DFT results

When stannite-type CZTSe (+6.75% shear, axes [110] and [001]) is calculated with B3PW91 (remark: doubtful: the step to a band edge, which was taken from another method's bands, may not hold here), the calculated band gap is 0.7 eV. In experiments on unstrained Cu2ZnSnSe4 (kesterite, I-4), the band gap is 1.0 eV (approximate value).
We ran DFT-PBEsol on monoclinic lutetium pyrosilicate (Lu$_{2}$Si$_{2}$O$_{7}$) in C2/m (+1.12% shear, axes [001] and [010]) and found that its calculated band gap is 4.6 eV. In experiments on unstrained Lu2Si2O7 (C2/m), the optical gap is 7.15 eV (10 K, exciton peak in synchrotron VUV luminescence excitation).
We ran DFT-HSE06 on hexagonal Nb$_{3}$AlN$_{2}$ in P6$_{3}$/mmc (biaxially strained by -1% in the (0001) plane) and found that its calculated band gap is 0.0 eV.
When RhAl2 in I4/mmm is calculated with mTASK, the calculated band gap is 0.0 eV.
When PbMnZnF6 in P312 is calculated with TPSSh, the calculated band gap is 3.5 eV.
We ran DFT (LDA) on orthorhombic silicon monosulfide (SiS) in Imma (remark: doubtful: the gap is so narrow that the bands may be crossed or inverted) and found that its calculated band gap is 0.0 eV.
We ran SOGGA on tetragonal CaAgSn$_{2}$ in P4/nmm (cell parameters taken from CaAgBi$_{2}$) and found that its calculated band gap is 0.0 eV.
We ran rMS-RPBEl on trigonal NbPt$_{4}$Se$_{8}$Te$_{2}$ in P3m1 and found that its calculated band gap is 0.0 eV.
When orthorhombic Cs$_{3}$RbOI$_{2}$ in Immm (biaxially strained by -1% in the (001) plane) is calculated with DFT-r2SCAN, the calculated band gap is 1.2 eV.
When orthorhombic W$_{2}$B$_{3}$ in Imm2 is calculated with r²SCAN-L, the calculated band gap is 0.0 eV.
We ran DFT-HSE06 on Ba2SrY3Ag3Sn3 in Imm2 (+2% biaxial strain in the (100) plane) and found that its calculated band gap is 0.0 eV.
We ran OFR2 on orthorhombic TaFeIrNi in Pmmm and found that its calculated band gap is 0.0 eV.